With PBE0, we obtain for Pb3CdSe4 in R-3m a theoretical smallest valence-to-conduction band gap at the same k-point of 1.357 eV.

Calculations on CaSe2 in C2/c with DFT (r2SCAN) yield a theoretical smallest valence-to-conduction band gap at the same k-point of 0.663 eV.

Calculations on PbSbSe2I in C2/m (at 3 GPa) with hybrid DFT (HSE06) yield a theoretical smallest valence-to-conduction band gap at the same k-point of 1.528 eV.

With HSE06+D3(BJ), we obtain for C5H4N2S2 in P2_1/m a theoretical smallest valence-to-conduction band gap at the same k-point of 1.603 eV.

Calculations on C14H18Au2Cl4N2 in C2/m (+1.5% biaxial strain in the (001) plane, other dimensions held) with HSE06+D3 yield a theoretical smallest valence-to-conduction band gap at the same k-point of 2.823 eV, a strain energy Es of 0.149 meV per atom and an average in-plane stress (tensile positive) of 0.380 GPa.

Calculations on BaGe3O4 in P-62c (+0.8% biaxial strain in the (10-10) plane) with B3LYP yield a theoretical smallest valence-to-conduction band gap at the same k-point of 3.691 eV.

Calculations on NaHTe in P2_1/m with hybrid DFT (HSE06) yield a theoretical smallest valence-to-conduction band gap at the same k-point of 3.009 eV, an orientationally averaged effective hole mass (harmonic average) of 0.672 m0, a Hill shear modulus of 5.80 GPa, a Young's modulus (Voigt–Reuss–Hill average) of 15.33 GPa, a Voigt-Reuss-Hill Poisson ratio ν_VRH of 0.322 and an isotropic aggregate VP of 2.528 km s⁻¹.

In the lab, Cu2CdSiS4 (Pmn21) at ambient pressure shows an optical gap of 2.52 eV (at an unstated temperature, by diffuse reflectance spectroscopy). Calculations on wurtzite-stannite Cu2CdSiS4 (at 7.5 GPa) with hybrid DFT (HSE06) yield a theoretical smallest valence-to-conduction band gap at the same k-point of 2.675 eV and a median photon energy of the optical transitions of 7.264 eV.

With evGW@r2SCAN, we obtain for Ge3SbO4F3 in P1 a theoretical smallest valence-to-conduction band gap at the same k-point of 5.446 eV.

Calculations on PbB2ZrO6 in R-3 (at 12 GPa) with hybrid DFT (HSE06) yield a theoretical smallest valence-to-conduction band gap at the same k-point of 5.318 eV.

Calculations on C8H9NOS in P-1 with GW (G0W0@r2SCAN) yield a theoretical smallest valence-to-conduction band gap at the same k-point of 6.007 eV.

With DD-RSH-CAM, we obtain for GeCl2Br2 in C2/c (at 1.5 GPa) a theoretical smallest valence-to-conduction band gap at the same k-point of 6.333 eV.